DFT results

## AgPd₃Ba₂Sb₄ (P4̄m2, no. 115)
HISS results
N(E) within ~0.4 eV of E_F: 0.374 states/eV per atom

## ZnCoRh₂Sc₄ (R3̄m, no. 166), La incorporated on the Sc sublattice (next to 1 Co, 4 Rh, 6 Sc and 3 Zn), on 1 of 16 sublattice sites
PET-OMat-S (machine-learned potential) results
energy of substitution: 1.16 eV

## BiSn₄Au₂Ni₆Sb (P1, no. 1)
HISS results
calculated band gap: 0.00 eV

## CeH₂P₂O₆, 2D form
GAM results
electron affinity χ: 6.01 eV

## (110) La₂Si₂O₇ surface (C2/m, no. 12), 5.7-Å-thick slab
HISS results
ionization potential (IP): 6.88 eV

## GaCuTa₄ (I422, no. 97), Mn incorporated on the Cu sublattice, on 1 of 4 sublattice sites
r2SCAN meta-GGA results
a-axis length: 6.250 Å
lattice constant c: 5.017 Å
mean distance between the dopant and its 10 nearest neighbours: 2.610 Å
change in average atomic volume: -0.022 %

## ZrCu7Al5 (C2), neutral Al vacancy (next to 6 Al, 7 Cu and 1 Zr), 26-atom cell, from the pure elements
r2SCAN meta-GGA results
E_f: 2.28 eV

## (100) Mo₄W₄Ta surface (I4/mmm, no. 139), 18.9-Å-thick slab
r2SCAN+SOC results
WF: 4.14 eV

## Ni₃PdMn (C2, no. 5)
BEEF-vdW results
net magnetic moment μ: 1.15 μ_B/atom

## Mo2P3 (P-6m2), Te substituting for P (6-fold site), 1 in 21
r2SCAN meta-GGA results
a-axis length: 3.340 Å
lattice constant c: 8.259 Å
mean distance between the dopant and its 6 nearest neighbours: 2.621 Å
change in average atomic volume: 2.441 %

## delafossite CuInO2 (R-3m), Ge substituting for O, 1 in 26
DFT (PBEsol) results
total magnetization of the cell: 2 μ_B
maximum atom-resolved spin moment: 0.234 μ_B

## ordered Ga₀.₇₅Al₀.₂₅As (Pmm2, no. 25), neutral As-on-Al antisite, 32-atom host supercell
AM05 results
calculated largest spacing between adjacent energy levels near the Fermi level: 0.271 eV
calculated highest occupied to lowest unoccupied eigenvalue gap: 0.271 eV
experiment: Ga0.75Al0.25As (alloy, F-43m): band gap 1.81 eV (film, 300 K, direct, reflectivity)

## (101̄0) FeMn surface (P3̄m1, no. 164), 4.2-Å-thick slab
DFT (PBEsol) results
remark: doubtful
surface energy γ: 3.26 J m⁻²

## RuRh2Ga3 (P4/mmm)
DFT (PBEsol) results
N(E) within ~0.4 eV of E_F: 0.349 states/eV per atom

## HgO (P3221), Te substituting for O, 1 in 12
OFR2 results
calculated largest spacing between adjacent energy levels near the Fermi level: 1.055 eV
calculated highest occupied to lowest unoccupied eigenvalue gap: 1.055 eV
experiment: undoped HgO (Pnma): band gap 2.19 eV (powder, photoconductivity)

## ordered ZnS₀.₅Te₀.₅ (I4̄2d, no. 122)
r2SCAN meta-GGA results
volume: 23.5 Å^3/atom

## NiCoTaSi₃ (R3m, no. 160), Au incorporated on the Co sublattice, on 1 of 4 sublattice sites
r2SCAN meta-GGA results
remark: doubtful: the average over energy may be far from the value at the Fermi level itself, and can even change the other way
N(E) within ~0.4 eV of E_F: 0.301 states/eV per atom

## Zn₃Au₅PdMg₃ (Imm2, no. 44)
HSE06 hybrid DFT results
formation energy from the elements: -0.50 eV/atom

## paratellurite (TeO₂)
HSE06 hybrid DFT results
calculated largest spacing between adjacent energy levels near the Fermi level: 4.162 eV
calculated highest occupied to lowest unoccupied eigenvalue gap: 4.162 eV
experiment: optical gap 3.5 eV

## Al₈CoSc₂ (P4/mmm, no. 123), Nb incorporated on the Sc sublattice, on 1 of 8 sublattice sites
r2SCAN meta-GGA results
energy of substitution: 0.61 eV

## Ca₉TeSe₂C₉ (P6̄2m, no. 189)
r2SCAN meta-GGA results
crystallographic density D_x: 3.041 g/cm³
average nearest-neighbor distance: 2.116 Å
a-axis length: 7.131 Å
lattice constant c: 9.353 Å
average distance d_avg from Se to the 6 nearest atoms: 2.979 Å
average distance d_avg from Te to the 6 nearest atoms: 3.090 Å

## IrKS₂ (R3̄m, no. 166), neutral K-site vacancy, 28-atom supercell, elemental reference states
AM05 results
remark: doubtful: it includes the strain energy of another functional's geometry
E_f: 1.48 eV

## Al₃Co₈B (P422, no. 89)
OFR2 results
net magnetic moment μ: 0.81 μ_B/atom

## ScIn2Hf4N7 (C2/m), neutral Hf vacancy (site 1 of 2), 28-atom cell
DFT-LDA results
N(E) within ~0.4 eV of E_F: 0.177 states/eV per atom